Computed values

With optB86b-vdW, we obtain for ordered Zr0.5Ti0.5Si in P2/m (lattice fixed to that of ZrTiGe2) (remark: doubtful) a ⟨vF⟩ of 2.995 10⁵ m/s.
With LDA, we obtain for VTa3Si4 in Pmm2 a mean atomic volume of 14.8 Å³ per atom.
Calculations on W3N8 in Cmmm with rev-vdW-DF2 yield an electronic DOS in a window of about ±0.4 eV centered on the Fermi energy of 0.747 states/eV per atom.
Calculations on InAuSb2 in P3m1 (on the lattice of InGaSb2) with PBE+SOC yield a theoretical bandgap of 0.00 eV.
Calculations on PtGa4 in Ccce with r2SCAN (remark: doubtful: this method may have relaxed the cell to another structure than the given one) yield an electronic DOS in a window of about ±0.2 eV centered on the Fermi energy of 0.349 states/eV per atom.
Calculations on NiCo2Nb in Pmm2 with PET-OMat-S (machine-learned potential) (remark: without LO-TO splitting) yield a highest-frequency Γ mode without LO–TO splitting of 255 1/cm.
With PET-MAD-S 1.6 (machine-learned potential), we obtain for Nb2PbSrO6 in P4/mmm (-1% uniaxial strain parallel to [001]) an elastic strain energy of 1.284 meV per atom and an axial stress under uniaxial loading (tensile positive) of -3.197 GPa.
Calculations on IrCo5 in C2/m with SevenNet-0 (machine-learned potential) yield a bulk modulus K of 208 GPa.
With TPSS, we obtain for Sn3Mg5Na2 in I4/mmm (+1.5% isotropic strain within the (001) plane) an electronic DOS in a window of about ±0.2 eV centered on the Fermi energy of 0.308 states/eV per atom.
With r2SCAN, we obtain for SnSSe in C2/m (remark: doubtful: it includes the strain energy of another functional's geometry) a ΔHf of -0.45 eV/atom.
Calculations on Zn2MgS3 in P3m1 with HSE06@PBE yield a theoretical bandgap of 3.53 eV.
Calculations on zinc germanium nitride in R3m (-1.6% isotropic strain within the (0001) plane) with PBEsol (remark: without LO-TO splitting) yield a highest-frequency Γ mode without LO–TO splitting of 783 1/cm. As measured, unstrained ZnGeN2 (Pna21) has a highest zone-centre phonon of 785.9 cm⁻¹ (single crystal, polarized micro-Raman).
Calculations on NbTaV2O8 in Pm with revPBE yield an electronic DOS in a window of about ±0.4 eV centered on the Fermi energy of 0.379 states/eV per atom, a spin polarization near the Fermi level of 77.57 % and a maximum site-projected spin moment of 1.783 Bohr magnetons.
Calculations on ordered Zr0.25Ti0.75O2 in P2 with rigid-ion Morse (force field) (remark: without LO-TO splitting) yield a highest-frequency Γ mode without LO–TO splitting of 880 1/cm.
Calculations on zinc tungstate in F-43m with BLYP yield a theoretical smallest valence-to-conduction band gap at the same k-point of 5.135 eV.
With PBE, we obtain for VTiHf2O8 in Pm (+2.25% isotropic strain within the (010) plane) a net magnetic moment μ of 0.08 μB per atom.